DFT results

crystal; symmetry; system; theory; remark; result; experiment
C1 Mo2 N2 Zr1; I4/mmm, #139; -; PET-OMat-S (machine-learned potential); -; lowest Γ-point phonon frequency excluding acoustic modes (imaginary reported as negative) 56.83 cm⁻¹; -
Ca2 Cr2 O5; Pbam, #55; ε_biax = +1% in the (001) plane; PET-OMat-S (machine-learned potential); not the ground state; mean atomic volume 12.4 Å³/atom; -
TiW3O8; P2/m; -; revTPSS; doubtful: it includes the strain energy of another functional's geometry; E_f -2.04 eV atom⁻¹; -
Ge1 Si1; P63/mmc, #194; -; PET-MAD-S 1.6 (machine-learned potential); -; structural energy difference relative to the C2/m form 490.7 meV/atom; -
HfVO4; I-4m2; no spin; PBEsol; -; "a 3.845 angstrom; cell parameter along the c axis 9.884 angstrom; theoretical density 6.670 g/cc; mean nearest-neighbor separation 1.942 angstrom"; -
C15 TiCo2; -; -; LDA; -; mean atomic volume 11.4 Å³/atom; volume = 12.55 Å³/atom (diffraction)
O6 Sr2 Ti1 Zr1; Pmm2, #25; 2 GPa; r2SCAN; -; calculated band gap Eg 2.81 eV; -
niobium monoarsenide; I41md, #109; ε_biax = +2% in the (110) plane; PET-OMat-S (machine-learned potential); -; "strain energy 14.73 meV/atom; mean in-plane normal stress in the tension-positive convention 6.367 GPa"; -
Ga1 In1 Te2; I222, #23; -; RPBE; -; mean atomic volume 33.3 Å³/atom; -
Li2TaNbO6; R3; -; PBE; -; "a 5.250 angstrom; cell parameter along the c axis 14.47 angstrom; theoretical density 5.534 g/cc; mean nearest-neighbor separation 1.959 angstrom"; -
Au1 Li2 Sn1; F-43m, #216; 6 GPa; PBEsol; -; "a 6.291 angstrom; theoretical density 8.791 g/cc; mean nearest-neighbor separation 2.724 angstrom; shortest Au nearest-neighbour distance 2.724 angstrom; largest Au–ligand distance in the first coordination shell 2.724 angstrom; dilatation ΔV/V -7.265 %"; Au1 Li2 Sn1 (F-43m) at ambient pressure: a = 6.438 Å (diffraction)
MnP-type nickel monosilicide; Pnma, #62; +2.4% [001] uniaxial strain; GFN1-xTB (tight binding); "doubtful: it relaxed to a cell whose proportions differ from the given one's by over 8%; without LO-TO splitting"; top zone-centre optical mode 292 cm⁻¹; NiSi (Pnma): highest zone-centre phonon = 398 cm⁻¹ (film, Raman scattering at room temperature)
Lu1 O7 Sc1 Si2; C2, #5; -; r2SCAN; -; "shortest Lu nearest-neighbour distance 2.187 angstrom; largest Lu–ligand distance in the first coordination shell 2.333 angstrom"; -
Bi4 Se3 Te3; Pm, #6; ε_biax = +1.5% in the (001) plane; SevenNet-0+D3(BJ) (machine-learned potential); -; mean atomic volume 29.9 Å³/atom; -
lanthanum hexaboride; Pm-3m, #221; lattice fixed to that of YB6; PET-MAD-S 1.6 (machine-learned potential); -; "longitudinal sound speed in the polycrystalline material 7.902 km s⁻¹; aggregate shear-wave velocity VS 4.797 km s⁻¹; ΘD (elastic) 742.0 K"; unstrained LaB6 (Pm-3m): Debye temperature = 404 K (298 K, from elastic constants)
Ir1 La1 Si3; I4mm, #107; ε_biax = -0.75% in the (110) plane; r2SCAN; -; "D(E) averaged from about 0.2 eV below to about 0.2 eV above EF 0.306 states/eV per atom; strain energy 1.678 meV/atom; mean in-plane normal stress in the tension-positive convention -1.924 GPa"; -
Li1 Mg1 Sn1; P63/mmc, #194; lattice fixed to that of LiHgSn; PBE; doubtful; D(E) averaged from about 0.2 eV below to about 0.2 eV above EF 0.378 states/eV per atom; -
Fe1 Mn1 Ni3 Pd3; P-4m2, #115; (001) biaxial strain, ε∥ = +2%, ε⊥ = 0; PBEsol; -; magnetic moment 1.23 μB per atom; -
Co1 Ru1; Pm-3m, #221; -; SCAN; -; "D(E) averaged from about 0.2 eV below to about 0.2 eV above EF 1.164 states/eV per atom; mean magnitude of the group velocity on the Fermi surface 4.225 10⁵ m/s; spin polarisation in the vicinity of the Fermi level 32.43 %; largest on-site spin moment 1.945 μB"; -
Mo1 N2 Ta1; P63/mmc, #194; ε_biax = -1.5% in the (10-10) plane; MACE-MPA-0 (machine-learned potential); -; "strain energy 10.26 meV/atom; mean in-plane normal stress in the tension-positive convention -10.43 GPa"; -
GaAlNAs; Pmm2; +0.75% biaxial strain in the (001) plane; PBE; -; "a 3.548 angstrom; lattice constant b 3.705 angstrom; cell parameter along the c axis 5.075 angstrom; theoretical density 4.621 g/cc; mean nearest-neighbor separation 2.120 angstrom; shortest As nearest-neighbour distance 2.393 angstrom"; -
Hf1 N2 Zr1; P4/mmm, #123; lattice fixed to that of HfTiN2; MACE-MPA-0 (machine-learned potential); -; "elastic modulus C44 121.8 GPa; VRH Poisson's ratio 0.325; longitudinal sound speed in the polycrystalline material 7.664 km s⁻¹; aggregate shear-wave velocity VS 3.906 km s⁻¹; ΘD (elastic) 590.2 K"; -
SnGe; F-43m; -; PET-MAD-S 1.6 (machine-learned potential); -; mean atomic volume 29.1 Å³/atom; -
In4 S1 Se3; -; 2D sheet; PBE; doubtful; valence band maximum below the vacuum level 6.06 eV; -
Mo3 S5 Se3 W1; P3m1, #156; ε_biax = -0.8% in the (0001) plane; HSE06@PBE; -; calculated band gap Eg 1.07 eV; -
Co1 Ru1 Ta1 Ti1; P4mm, #99; -; rSCAN; -; magnetic moment 0.44 μB per atom; -
WReSe3Te; P3m1; at 6 GPa; vdW-DF; -; calculated band gap Eg 0.00 eV; -
Ge6 Si5 Sn1; P-4m2, #115; strained +1.12% in shear between [110] and [001]; GFN1-xTB (tight binding); doubtful: the gap is so narrow that the bands may be inverted; directionally averaged hole effective mass (harmonic mean) 0.161 m_0; -
C2 Ge1 Re4 Si1 Y2; Amm2, #38; ε_biax = +0.8% in the (001) plane; SevenNet-0 (machine-learned potential); -; "strain energy 1.202 meV/atom; mean in-plane normal stress in the tension-positive convention 1.501 GPa"; -
Fe1 Mn1 Pt6; Fm-3m, #225; -; LDA; "not the ground state; doubtful"; spin polarisation in the vicinity of the Fermi level -8.42 %; -
Bi1 Na1 O6 Pb2; P4mm, #99; -; SevenNet-0 (machine-learned potential); -; mean atomic volume 16.6 Å³/atom; -
S3 Se1 V2; P-6m2, #187; P-6m2-ordered, unlike-pair fraction 15%; LDA; doubtful: it includes the strain energy of another functional's geometry; energy difference ΔE with respect to the P3m1 ordered configuration 7.474 meV/atom; -